Task: estimate the PET-OMAD-S (machine-learned potential) result for Au₂Pd₃Sn₂ in No. 12.
Answer: volume 17.1 Å³/atom

Task: estimate the r2SCAN meta-GGA result for HfN in No. 194.
Answer: volume 11.5 Å³/atom
When HfN (Fm-3m) is measured, the volume is 11.53 Å³/atom (diffraction).

Task: estimate the PBEsol+U result for SmCsSe₂ in No. 166.
Answer: volume 34.1 Å³/atom

Q: What does r2SCAN meta-GGA give for CaRh2GaGe in P4/nmm?
A: The volume is 17.8 Å³/atom.

Q: What does EAM (force field) give for Co4Pd3Pt in Cm?
A: The volume is 12.9 Å³/atom.

Q: What does GGA-PBEsol give for Mg2LaAs2 in P-3m1?
A: The volume is 23.6 Å³/atom.

Task: estimate the GGA-PBEsol result for Ca2Ag in P-62m.
Answer: volume 29.4 Å³/atom

Task: estimate the PET-OMAD-S (machine-learned potential) result for Sc6As2S in C2/m.
Answer: volume 19.7 Å³/atom

Q: What does EAM (force field) give for Ni₅Pt₄ in No. 139?
A: The volume is 12.3 Å³/atom.

Task: estimate the MACE-MPA-0+D3(BJ) (machine-learned potential) result for Be₂HgZnTe₄ in No. 8.
Answer: volume 26.7 Å³/atom

Task: estimate the MACE-MPA-0 (machine-learned potential) result for Au₈Ga₂Sb in No. 12.
Answer: volume 18.8 Å³/atom

Q: What does GGA-PBEsol give for MgGa2S2Se2 in P1?
A: The volume is 23.4 Å³/atom.

Task: estimate the MACE-MPA-0 (machine-learned potential) result for PdAu in No. 51.
Answer: volume 16.9 Å³/atom

Task: estimate the PET-OMat-S (machine-learned potential) result for MoSi₃C₄ in No. 8.
Answer: volume 11.1 Å³/atom

Q: What does GGA-PBEsol give for FePtCu in No. 44?
A: The volume is 12.8 Å³/atom.

Q: What does CHGNet 0.3.0 (machine-learned potential) give for BaCrO4 in Pnma?
A: The volume is 16.5 Å³/atom.
Experiment gives it a volume of 15.38 Å³/atom (diffraction).

Q: What does GGA-PBEsol give for InScAl₂O₆ in No. 8?
A: The volume is 10.0 Å³/atom.

Q: What does MACE-MPA-0 (machine-learned potential) give for MnNi₅ in No. 65?
A: The volume is 11.3 Å³/atom.

Q: What does HSE06 hybrid DFT give for ZnGePAs in Cc?
A: The volume is 21.4 Å³/atom.

Q: What does r2SCAN meta-GGA give for BaY2O4 in Fd-3m?
A: The volume is 17.6 Å³/atom.

Task: estimate the r2SCAN meta-GGA result for TaTi2WMo2 in P4/mmm.
Answer: volume 16.1 Å³/atom

Task: estimate the r²SCAN+rVV10 result for CoSeBr in No. 12.
Answer: volume 20.7 Å³/atom

Task: estimate the r2SCAN meta-GGA result for CuAg₃In₄Te₈ in No. 160.
Answer: volume 33.1 Å³/atom

Task: estimate the PET-OMAD-S (machine-learned potential) result for Al3In2NAs3Sb in Cm.
Answer: volume 22.5 Å³/atom

Q: What does r2SCAN meta-GGA give for CaN6 in Fddd?
A: The volume is 13.2 Å³/atom.

Task: estimate the BEEF-vdW result for Hf₃PdNiCuAl₃ in No. 174.
Answer: volume 16.6 Å³/atom

Q: What does GGA-PBEsol give for BaHg₂ in No. 74?
A: The volume is 29.7 Å³/atom.

Q: What does SevenNet-0 (machine-learned potential) give for CoPd₃ in No. 194?
A: The volume is 14.6 Å³/atom.

Q: What does PET-OMat-S (machine-learned potential) give for AgAu5Cu in Imm2?
A: The volume is 17.1 Å³/atom.

Q: What does MACE-MPA-0 (machine-learned potential) give for SnBi₂Sb in No. 12?
A: The volume is 32.1 Å³/atom.

Q: What does SevenNet-l3i5 (machine-learned potential) give for BaAu₂VSe₄ in No. 23?
A: The volume is 28.3 Å³/atom.

Q: What does GGA-PBEsol give for LaSc₅Zn₄ in No. 123?
A: The volume is 20.1 Å³/atom.